Q: What does hybrid DFT (HSE06) give for Rb2Li2PaSe4 (C2/m)?
A: The calculated E_g^dir is 2.27 eV.

Q: What does r2SCAN+U give for triclinic NH4Fe(HAsO4)2 (P-1)?
A: The hole effective mass along a is 11 m_e.

Q: What does DFT (r2SCAN) give for monoclinic Zn5Ga12Al2 (C2/m)?
A: The density of states at the Fermi level is 0.30 per eV per atom.

Q: What does DFT (r2SCAN) give for tetragonal RuAl8 (I4/mmm)?
A: The bare intraband plasma frequency ħω_p is 6.20 eV, the minimum principal-axis bare plasma energy ħω_p,min is 5.61 eV, the position of the lowest plasmon resonance is 17.28 eV, the Q_LSP (−ε′/ε″) at 633 nm is 0.51, the solar absorptivity of the opaque material is 26 % and the visible light transmittance of a 10 nm film is 14 %.

Task: estimate the DFT (r2SCAN) result for Na3Ca2NpS6 (C2/m).
Answer: neptunium 6d occupation number per atom 2.6, neptunium 5f occupation number per atom 3.9, DOS-weighted average of E − E_VBM over occupied Np 5f states -0.99 eV, sulfur 3p occupation number per atom 5.0 and DOS-weighted average of E − E_VBM over occupied S 3p states -1.71 eV

Task: estimate the hybrid DFT (HSE06) result for triclinic NaC3H2O3N3·H2O (P-1).
Answer: calculated E_g^dir 6.17 eV and calculated band-gap energy (incl. SOC) 6.17 eV
When NaC3H2O3N3·H2O (P-1) is measured, the optical gap is 5.06 eV (powder, UV/Vis absorption edge).

Q: What does DFT (r2SCAN) give for the 193Ir Mössbauer spectrum of triclinic Co2Ni5Ir2 (P-1)?
A: The δ_IS (Ir, rel. to Ir metal) is 0.89 mm/s.

Task: estimate the r2SCAN+rVV10 result for (C6H8N2)(C6I2F4) (P-1).
Answer: elastic constant C44 7.0 GPa, elastic constant C55 16.9 GPa, elastic constant C66 11.4 GPa, elastic constant C14 -3.5 GPa, elastic constant C15 -11.9 GPa and elastic constant C16 4.5 GPa

Task: estimate the DFT (r2SCAN) result for orthorhombic ordered SrMg0.5Zn0.5Cu (Ibam).
Answer: L* 89, colour parameter a* -6, CIELAB b* (+ yellow, − blue) 10 and CIELAB chroma 12

Task: estimate the DFT (r2SCAN) result for Zr11Ir4Zn9 (Cmmm).
Answer: zirconium 4d occupation number per atom 3.3, occupied Zr 4d band center relative to the Fermi level -2.15 eV, iridium 5d occupation number per atom 8.0, occupied Ir 5d band center relative to the Fermi level -3.40 eV, zinc 3d occupation number per atom 9.9 and occupied Zn 3d band center relative to the Fermi level -7.19 eV

Task: estimate the DFT (r2SCAN) result for tetragonal Ca4AgAl (P4/mmm).
Answer: σ_abs/V for a small spherical nanoparticle in water at λ = 400–700 nm 49 μm²/μm³ and σ_abs/V for a small spherical nanoparticle in water at λ = 700–1350 nm 5.3 μm²/μm³

Q: What does r2SCAN+U+rVV10 give for cubic Cs4Mn3SnBr12 (Im-3m)?
A: The enthalpy of formation is -1.55 eV per atom.

Q: What does DFT (r2SCAN) give for orthorhombic CrNiSi (Pnma)?
A: The chromium 3d occupation number per atom is 5.1, the occupied Cr 3d band center relative to the Fermi level is -2.27 eV, the nickel 3d occupation number per atom is 8.9, the occupied Ni 3d band center relative to the Fermi level is -2.77 eV, the silicon 3p occupation number per atom is 3.1 and the occupied Si 3p band center relative to the Fermi level is -4.26 eV.

Task: estimate the DFT (r2SCAN) result for orthorhombic SrPd2In (Pmmn).
Answer: G 21.5 GPa, elastic modulus 56.6 GPa, Poisson's ratio 0.32, crystal density 7.24 g/cm^3, inverse volume compressibility 50.1 GPa and universal elastic anisotropy (A_U) 1.2

Task: estimate the r2SCAN+rVV10 result for tetragonal La5P4F (I4).
Answer: enthalpy of formation -2.05 eV per atom

Q: What does r2SCAN+rVV10 give for rhombohedral La2Al2Se (R-3m)?
A: The resistivity × MFP, worst axis is 31.0 ×10⁻¹⁶ Ω m².

Task: estimate the r2SCAN+rVV10 result for tetragonal KMnSb (P4/nmm).
Answer: Pugh's ratio B/G 1.65, compressional wave velocity 3.52 km/s, transverse elastic wave velocity v_t 2.04 km/s, average speed of sound 2.26 km/s, θ_Debye 219 K and minimum lattice thermal conductivity κ_min 0.45 W/(m K)

Task: estimate the DFT (r2SCAN) result for orthorhombic Sc6Co2Bi (Immm).
Answer: enthalpy of formation -0.31 eV per atom

Q: What does r2SCAN+rVV10 give for La2CuTe4 (P21)?
A: The nearest-neighbour Cu–Te distance is 2.58 angstrom, the nearest-neighbour La–Te distance is 3.18 angstrom and the smallest tellurium–tellurium separation d_min is 3.20 angstrom.

Q: What does DFT (r2SCAN) give for Zr5MnZn4 (P4/mmm)?
A: The density of states at the Fermi level is 0.49 per eV per atom.

Q: What does DFT (r2SCAN) give for orthorhombic Sc3CuSi2 (Pnma)?
A: The plasma frequency is 1.87 eV, the root-mean-square Fermi velocity is 2.09 ×10⁵ m/s, the product of resistivity and mean free path is 31.1 ×10⁻¹⁶ Ω m², the minimum unscreened plasma frequency is 1.78 eV, the ħω_p (max) is 1.93 eV and the product of bulk resistivity and mean free path (ρ_0λ) along the optimal axis is 26.8 ×10⁻¹⁶ Ω m².

Q: What does DFT (r2SCAN) give for hexagonal Sc4GaC2S (P-6m2)?
A: The nearest-neighbour Sc–C distance is 2.30 angstrom, the nearest-neighbour Sc–S distance is 2.64 angstrom and the nearest-neighbour Sc–Ga distance is 3.11 angstrom.

Q: What does r2SCAN+rVV10 give for rock-salt LaTe (Fm-3m)?
A: The elastic constant C11 is 155 GPa, the elastic constant C12 is 13.8 GPa and the elastic constant C44 is 9.2 GPa.

Q: What does r2SCAN+rVV10 shifted to the HSE06 gap give for triclinic C18H30N12NiO8S6 (P-1)?
A: The direct absorption onset at α = 1 μm⁻¹ is 3.47 eV, the calculated absorption threshold measured from the band-gap energy is 0.01 eV, the direct absorption onset at α = 10 μm⁻¹ is 4.17 eV, the coefficient of direct absorption for 589 nm light is 0.00 per μm and the theoretical maximum power conversion efficiency of a 0.5 μm thick solar cell from direct absorption is 0.7 %.